Calculated properties

Task: estimate the r2SCAN meta-GGA result for orthorhombic scandium indium nitride (Sc3InN4) (Pmmm, no. 47) (under biaxial strain of +2.4% in the (010) plane).
Answer: V/N 12 Å^3/atom

Q: What does rigid-ion Morse (force field) give for rhombohedral magnesium zinc oxide (Mg3Zn4O7) (R3m, no. 160) (under biaxial strain of +2% in the (0001) plane)?
A: The V/N is 12 Å^3/atom.

Task: estimate the DFT-LDA result for zinc-blende cadmium sulfide.
Answer: V/N 24 Å^3/atom
When CdS (F-43m) is measured, the volume is 24.81 Å³/atom (diffraction).

Task: estimate the rev-vdW-DF2 result for trigonal boron monoselenide (BSe) (P-3m1, no. 164).
Answer: V/N 17 Å^3/atom

Q: What does r2SCAN meta-GGA give for orthorhombic yttrium aluminum germanide (YAlGe) (Cmcm, no. 63)?
A: The V/N is 23 Å^3/atom.
In the lab, YAlGe (Cmcm) shows a volume of 20.31 Å³/atom (diffraction).

Q: What does PET-MAD-S 1.6 (machine-learned potential) give for B20 PdAl (under biaxial strain of +2% in the (001) plane)?
A: The V/N is 15 Å^3/atom.

Task: estimate the r²SCAN+rVV10+SOC result for orthorhombic scandium tungsten boride (ScW2B4) (Immm, no. 71).
Answer: V/N 10 Å^3/atom

Task: estimate the HSE06 hybrid DFT result for tetragonal lutetium iridium silicide (LuIrSi3) (I4mm, no. 107).
Answer: V/N 17 Å^3/atom

Task: estimate the SOGGA11 result for tetragonal ZrTaAg intermetallic (P4/nmm, no. 129).
Answer: V/N 20 Å^3/atom

Task: estimate the rVV10 result for trigonal Hf2 S1 Se7 Ti2 (P3m1, no. 156) (under biaxial strain of -1% in the (0001) plane).
Answer: V/N 23 Å^3/atom

Q: What does HSE06 hybrid DFT give for tetragonal Zr2RuHg intermetallic (P4/mmm, no. 123)?
A: The V/N is 19 Å^3/atom.

Task: estimate the r2SCAN meta-GGA result for Mg3HgS4 (Cmmm).
Answer: V/N 19 Å^3/atom